Computed values

DFT (PBEsol) run on rhombohedral elemental bismuth in R-3m, No. 166 finished: lattice parameter a = 4.529 Å, length of lattice vector c = 11.63 Å, theoretical density = 10.08 g/cm3, average distance from each atom to its closest neighbor = 3.083 Å [observed: a = 4.546, c = 11.862 Å (rhombohedral layered (hexagonal setting), single crystal, 300 K, X-ray diffraction), density 9.75 g/cm³ (trigonal, 298 K)]
DFT-LDA run on Ga4NSb3 in Amm2, on the lattice of In4NSb3 finished: DOS within ~0.2 eV of EF = 0.404 states/eV per atom